Simulation summary

Heusler Ni2CuSn, (1 1 0) slab | the study of adsorption in HSE06 (starting from r²SCAN's structures) | ΔE_O* (HSE06): 1.05 eV | ΔE_N* (HSE06): 0.83 eV | HSE06 adsorption energy of N relative to that of O: -0.22 eV
Bi2NiO6 (P4_2/mnm) | r²SCAN+U | relative volume change on filling with lithium: 15.7 % | average Li insertion potential vs. Li metal: 3.27 V | energy above competing phases after full Li insertion: 37 meV per atom | inserted Li per f.u.: 2 | average binding energy of interstitial Li: 3.27 eV
Co3Os (Fm-3m) | DFT-r2SCAN | E_form: 0.2 eV/atom
ferroelectric lithium metatantalate | DFT-r2SCAN | single-particle level of the hole polaron measured from the VBM: 2.21 eV | E_ST (hole): 0.79 eV
MoNi4 (I4/m), (121) surface, no spin | DFT-r2SCAN | electron work function: 5.0 eV
thallium(I) orthovanadate (Tl3VO4) (Imm2) | DD-r²SCANH with spin-orbit coupling | computed band gap: 3.5 eV
CuZn2InSe4 (I-42m), (1 0 2) slab | DFT-r2SCAN | surface energy γ: 0.4 J/m²
Cu2CdSiSe3S (Cm), (0 0 1) slab | r²SCAN+rVV10 (remark: may be polar) | surface energy γ: 1.1 J/m²
Cs8K8Pb15RuCl48 (P-1) | DFT-HSE06 | computed band gap: 2.7 eV
Ga2Si2O7 (P-1) | DFT-r2SCAN | theoretical density: 4.22 g/cc | energy above the lowest-energy combination of other phases: 32 meV per atom | atomization energy per atom: 5.70 eV/atom
PtVO4 (I41md) | DFT-r2SCAN | theoretical density: 8.30 g/cc | energy above the lowest-energy combination of other phases: 36 meV per atom | atomization energy per atom: 5.27 eV/atom
dolomite-type MgSn(BO3)2 | r²SCAN+rVV10 | volume per atom: 10 Å³/atom [measured: volume = 9.55 Å³/atom (diffraction)]
ZnAl (R-3m) | r²SCAN+D4 | E_form: 0.0 eV/atom
Sb4Se3 (R-3m), (10-14) surface | r²SCAN+rVV10 (remark: perhaps lowered by a distortion) | surface energy γ: 0.5 J/m²
Mg2RhZn3 (R-3m) | r²SCAN+rVV10 | shear modulus: 57 GPa | Young's modulus: 145 GPa
Mg2CdSe3 (C2/m) | r²SCAN+rVV10 | K_0: 70 GPa
MgSnP2 (I-42d) | r²SCAN's harmonic phonons, and in part a learned potential's expansion of a structure that it relaxed and DFT didn't | zero-point renormalization of the band gap (r2SCAN phonons): -107 meV | band-gap shift ΔE_g at 300 K from the static-lattice value, using r2SCAN phonons: -220 meV | temperature derivative of the energy gap at T ≈ 300 K, with r²SCAN phonons: -0.566 meV/K
Ni7Pt3 (Pmm2), (015) surface | DFT-r2SCAN | surface energy γ: 1.9 J/m²
magnesium monoxide (MgO) (Fm-3m), ion: Li, by: interstitial, directions: 1 | a search for hops corrected in HSE06 (with a learned potential, which alone relaxed some or all structures) | HSE06 migration barrier of interstitial Li along the lowest-energy path: 1.48 eV
Zr4PdGa (P4/mcc) | DFT-r2SCAN (remark: the magnetic order is undecided) | magnetization M: 0.0 μB/atom
La3Ac (I4/mmm) | DFT-r2SCAN | E_form: 0.0 eV/atom
Sr3In7Sn4 (Immm) | r²SCAN+rVV10 | E_form: -0.4 eV/atom
SbTe2 (P-3m1), (01-11) slab | r²SCAN+rVV10 | surface energy γ: 0.3 J/m²
ordered Hg0.75Zn0.25S (I-42m) | r²SCAN+rVV10 | ionisation energy of a hydrogen-like donor: 1.9 meV | donor Bohr radius: 194.8 angstrom | effective static dielectric constant seen by a point charge: 19.0
Ni3IrSi4 (P2_1/m), (0 0 1) slab, without spin polarization | RPBE | surface energy γ: 1.5 J/m²
MgGa2SnN4 (I-42m) | DFT-r2SCAN | minimum swap energy ΔE_swap over pairs of unlike atoms: 0.16 eV
Nb3Sb5O15 (Pnc2) | DFT-HSE06 | computed band gap: 2.7 eV
ordered ZnSn0.5Ge0.5P2 (I-4) | DFT-r2SCAN | ionisation energy of a hydrogen-like donor: 22.6 meV | donor Bohr radius: 25.2 angstrom | effective static dielectric constant seen by a point charge: 12.6
MgHgTe2 (R3m) | r²SCAN, from the elastic constants | longitudinal elastic wave velocity of the polycrystalline aggregate: 3.13 km s⁻¹ | S-wave velocity V_S of the polycrystalline aggregate: 1.53 km s⁻¹ | Debye characteristic temperature from elastic data: 156 K
Y2CoSn6 (Cmmm), compare: mixture | RPBE | volume calculated with the RPBE functional: 25.21 Å³/atom | RPBE formation energy: -0.375 eV/atom
Cu16FeMo7O32 (P1) | DFT-HSE06 | computed band gap: 0.7 eV
Na2CuP (Cmcm) | r²SCAN+rVV10 | theoretical density: 3.05 g/cc | energy above the lowest-energy combination of other phases: -39 meV per atom | atomization energy per atom: 2.94 eV/atom